DFT results

C6H2B2Cl2O4 [P-1, No. 2] was studied in r²SCAN+D4, where its volume equals 12.8 Å³ per atom. In the lab, it shows a volume of 13.04 Å³/atom (100 K, diffraction).